Simulation summary

We ran DFT-PBE on ScYN2 in P3m1, trigonal (remark: without LO-TO splitting) and found that its highest optical phonon frequency at Γ is 532 cm⁻¹. We ran PBE+D3(BJ) on HfZrS2Se2 in P-3m1, trigonal (remark: without LO-TO splitting) and found that its highest optical phonon frequency at Γ is 328 cm⁻¹. When LaErPAs in R3m is calculated with SevenNet-0 (machine-learned potential) (remark: without LO-TO splitting), the highest optical phonon frequency at Γ is 237 cm⁻¹. When CdSn2As2 in R-3m, rhombohedral is calculated with DFT (LDA) (remark: without LO-TO splitting), the highest optical phonon frequency at Γ is 183 cm⁻¹. When AsPN2Br4 in Cm, monoclinic is calculated with PET-MAD-S 1.6+D3(BJ) (machine-learned potential) (remark: without LO-TO splitting), the highest optical phonon frequency at Γ is 1103 cm⁻¹. When YScMn2O6 in P-3m1, trigonal is calculated with PET-OMat-S (machine-learned potential) (remark: without LO-TO splitting), the highest optical phonon frequency at Γ is 727 cm⁻¹. We ran PBE+D3(BJ) on Ga5Al3Se8 in P3m1, trigonal (-2% equibiaxial strain in (0001)) (remark: without LO-TO splitting) and found that its highest optical phonon frequency at Γ is 424 cm⁻¹. We ran SevenNet-l3i5 (machine-learned potential) on ScTaSiGe in Pmc21, orthorhombic (remark: without LO-TO splitting) and found that its highest optical phonon frequency at Γ is 381 cm⁻¹. We ran MACE-MPA-0 (machine-learned potential) on CuAlSn2O6 in R3 (remark: without LO-TO splitting) and found that its highest optical phonon frequency at Γ is 612 cm⁻¹. We ran DFT-PBE on CdZnTe2 in P-4m2 (+1.6% uniaxial strain along [001], other dimensions held) (remark: without LO-TO splitting) and found that its highest optical phonon frequency at Γ is 160 cm⁻¹. We ran PET-OMat-S (machine-learned potential) on SiGe in R-3m, rhombohedral (-1% uniaxial strain parallel to [11-20]) (remark: without LO-TO splitting) and found that its highest optical phonon frequency at Γ is 458 cm⁻¹. In experiments on Si0.5Ge0.5 (diamond-type random alloy, Fd-3m), the highest zone-centre phonon is 490 cm⁻¹ (film, 300 K, Raman scattering). We ran MACE-MPA-0 (machine-learned potential) on CdZnGa4O8 in F-43m, cubic (remark: without LO-TO splitting) and found that its highest optical phonon frequency at Γ is 701 cm⁻¹. We ran DFT-PBE on ZnSnO3 in P2/c (-3% biaxial strain in the (001) plane) (remark: without LO-TO splitting) and found that its highest optical phonon frequency at Γ is 675 cm⁻¹. We ran MACE-MPA-0 (machine-learned potential) on MgZnSiO4 in I212121 (remark: without LO-TO splitting) and found that its highest optical phonon frequency at Γ is 863 cm⁻¹. When GeZrSi2O8 in I-4m2 is calculated with MACE-MPA-0 (machine-learned potential) (remark: without LO-TO splitting), the highest optical phonon frequency at Γ is 1042 cm⁻¹. When MgZnSe2 in P3m1, trigonal (+1.6% equibiaxial strain in (0001)) is calculated with PET-MAD-S 1.6 (machine-learned potential) (remark: without LO-TO splitting), the highest optical phonon frequency at Γ is 286 cm⁻¹.